{"compound": "titanium tantalum silicide (TiTaSi)", "space_group": "P4/nmm", "system": "(100) slab, t_film = 10.7 Å", "method": "PBEsol+DMFT", "maximum dynamically screened moment of a d shell in the paramagnetic state [μB]": 0.438, "largest instantaneous d-electron local moment [μB]": 1.687, "m*/m_band": 1.237}
{"compound": "Sc2Zr3Ni2 intermetallic", "space_group": "C2/m", "system": "(110) slab, t_film = 9.3 Å", "method": "HSE06 hybrid DFT", "work function φ [eV]": 3.65}
{"compound": "Ti3Ir2NiAl3 intermetallic", "space_group": "P-62m", "system": "Si_{Al}, substituted fraction x = 1/9", "method": "r2SCAN meta-GGA", "unit cell dimension a [Å]": 7.090, "c [Å]": 3.019, "doped-site bond distance d_avg, averaged over the 2 nearest neighbours [Å]": 2.312, "lattice volume change on a per-atom basis [%]": -0.709}
{"compound": "TiMo3 intermetallic", "space_group": "Cmmm", "system": "(010) slab, t_film = 4.5 Å", "method": "DFT (PBEsol)", "work function φ [eV]": 4.64}
{"compound": "Sc4As2PSe", "space_group": "P4/mmm", "method": "HSE06 hybrid DFT", "computed E_gap [eV]": 0.00}
{"compound": "Pt4NiGa intermetallic", "space_group": "Cmmm", "method": "PET-OMat-S (machine-learned potential)", "E_f [eV/atom]": -0.33}
{"compound": "Ti4Ir3 intermetallic", "space_group": "P63/m", "system": "(0001) slab, t_film = 11.0 Å", "method": "HSE12s", "remark": "doubtful: it includes the strain energy of another functional's geometry", "surface energy per unit area [J/m2]": 2.53}
{"compound": "Zr2N2O", "space_group": "I4/mmm", "method": "DFT (PBEsol)", "elastic stiffness coefficient c33 [GPa]": 272.5, "elastic stiffness coefficient c44 [GPa]": 17.68, "Voigt-Reuss-Hill Poisson ratio ν_VRH": 0.386, "longitudinal wave speed c_L in a polycrystal [km s⁻¹]": 6.964, "v_t (polycrystal) [km s⁻¹]": 3.001, "Θ_D (elastic) [K]": 388.5}
{"compound": "ZrV2Ga4 intermetallic", "space_group": "I4/mmm", "system": "Ta_{Zr}, substituted fraction x = 1/4", "method": "DFT (PBEsol)", "substitution energy [eV]": 1.53}
{"compound": "magnesium indium hafnium oxide (MgIn2HfO6)", "space_group": "R3", "system": "neutral Mg_{In} (site 1 of 2), supercell of 40 atoms", "method": "r2SCAN meta-GGA", "average outward movement of the atoms coordinating the defect site [Å]": -0.035, "maximum atomic displacement in the host lattice [Å]": 0.073}
{"compound": "V13Pd3", "space_group": "Amm2", "system": "neutral V vacancy (site 3 of 7), 32-atom cell", "method": "r2SCAN+SOC", "N(E) within ~0.4 eV of E_F [states/eV per atom]": 1.069}
{"compound": "LuMn2Ge2", "space_group": "I4/mmm", "system": "(100) surface, 3.8 Å film", "method": "r2SCAN meta-GGA", "computed E_gap [eV]": 0.00}
{"compound": "Ni3Sn4", "space_group": "R-3m", "system": "neutral Sn vacancy (10-fold site), 28-atom cell, Sn-rich", "method": "r2SCAN+SOC", "remark": "doubtful: it includes the strain energy of another functional's geometry", "defect formation enthalpy ΔH_f [eV]": 1.39}
{"compound": "strontium palladium phosphide (Sr2Pd5P2)", "space_group": "P4/mmm", "system": "neutral V_{Sr} (12-fold site), 36-atom cell, μ_i = μ_i(pure element)", "method": "HSE06 hybrid DFT", "remark": "doubtful: it includes the strain energy of another functional's geometry", "defect formation enthalpy ΔH_f [eV]": 3.43}
{"compound": "Ca2Pt3CuAl4 intermetallic", "space_group": "P-4m2", "system": "neutral Al_{Pt} (4-fold site), supercell of 30 atoms", "method": "r2SCAN meta-GGA", "average outward movement of the atoms coordinating the defect site [Å]": 0.117, "maximum atomic displacement in the host lattice [Å]": 0.260}
{"compound": "2H-NbSe2", "system": "O_{Se}, substituted fraction x = 1/16", "method": "HSE06+D3(BJ)", "remark": "doubtful: the cells may differ in a second way, such as a distortion that only some of them made, so their differences needn't come from the stated change", "N(E) within ~0.4 eV of E_F [states/eV per atom]": 0.500}
{"compound": "cubic spinel ZnGa2O4", "system": "Na_{Zn}, substituted fraction x = 1/8", "method": "r2SCAN meta-GGA", "net spin magnetic moment per cell [μB]": 1, "highest spin moment of any atom [μB]": 0.080}
{"compound": "lanthanum scandium bismuth phosphide (La2Sc2Bi2P)", "space_group": "I4/mmm", "system": "Sb_{Bi}, substituted fraction x = 1/10", "method": "DFT (PBEsol)", "N(E) within ~0.4 eV of E_F [states/eV per atom]": 0.884}
{"compound": "cadmium zinc selenide (CdZn3Se4)", "space_group": "Amm2", "system": "Te_{Se} (next to 2 Cd and 2 Zn), substituted fraction x = 1/16", "method": "r2SCAN+D4", "computed largest gap near E_F [eV]": 1.288, "computed HOMO-LUMO gap [eV]": 1.288, "measured": "CdZn3Se4 (alloy, F-43m): band gap = 2.46 eV (film, 15 K, photoluminescence)"}
{"compound": "Ti2Ru3RhAl2 intermetallic", "space_group": "Pmm2", "system": "neutral V_{Ru} (next to 2 Al and 6 Ti), 32-atom cell, μ_i = μ_i(pure element)", "method": "r2SCAN-L", "remark": "doubtful: it includes the strain energy of another functional's geometry", "defect formation enthalpy ΔH_f [eV]": 2.54}
{"compound": "yttrium iridium gallium germanide (Y2Ir4GaGe3)", "space_group": "P-4m2", "system": "neutral V_{Ir} (site 3 of 3), supercell of 30 atoms", "method": "r2SCAN meta-GGA", "average outward movement of the atoms coordinating the defect site [Å]": -0.151, "maximum atomic displacement in the host lattice [Å]": 0.252}
{"compound": "InSiTe3", "space_group": "P-31m", "system": "Mg substituting for In, 1 in 6", "method": "DFT-LDA", "remark": "doubtful: it includes the strain energy of another functional's geometry", "substitution energy [eV]": -0.69}
{"compound": "WCr4 intermetallic", "space_group": "I4/m", "system": "neutral W_{Cr}, W-rich case, periodic cell with 25 atoms", "method": "DFT (PBEsol)", "defect formation enthalpy ΔH_f [eV]": 0.41}
{"compound": "Hf2Ta2NbC5", "space_group": "I4/mmm", "system": "(110) surface, 9.0 Å film", "method": "HSE06 hybrid DFT", "work function φ [eV]": 3.37}
{"compound": "Co8Ge3Si5", "space_group": "R3", "system": "neutral B interstitial, 64-atom cell", "method": "r2SCAN meta-GGA", "maximum atomic displacement in the host lattice [Å]": 0.313}
{"compound": "VH4O2I2", "space_group": "C2/m", "method": "DD-r2SCANH", "computed E_gap [eV]": 5.06}
{"compound": "Bi3SbS3Te3", "space_group": "Cm", "system": "neutral V_{S} (next to 3 Sb), 30-atom cell, μ_i = μ_i(pure element)", "method": "r2SCAN+D3(BJ)", "defect formation enthalpy ΔH_f [eV]": 1.50}
{"compound": "Li4Bi4SeS3", "space_group": "Cm", "method": "SOGGA", "alloy formation enthalpy from the P21/m parent compounds LiBiS and LiBiSe [meV per atom]": -0.261}
{"compound": "rutile SnO2", "space_group": "P42/mnm", "system": "Cr_{Sn}, substituted fraction x = 1/8", "method": "PBEsol+U+SOC", "net spin magnetic moment per cell [μB]": 1.999, "highest spin moment of any atom [μB]": 2.229, "magnitude of the largest atomic orbital magnetic moment [μB]": 0.035}
{"compound": "Cs2CdGeTe4", "space_group": "I-42m", "method": "DFT (PBEsol)", "softest optical mode frequency at q = 0 (negative if unstable) [cm-1]": 33.31}
{"compound": "ScPdP", "space_group": "P-62m", "system": "(10-10) surface, 17.0 Å film", "method": "r2SCAN meta-GGA", "surface energy per unit area [J/m2]": 1.77}
{"compound": "rubidium vanadium bromide (RbVBr3)", "space_group": "P63/mmc", "system": "neutral Vac_{V}, 30-atom cell, μ_i = μ_i(pure element)", "method": "SevenNet-l3i5 (machine-learned potential)", "defect formation enthalpy ΔH_f [eV]": -0.27}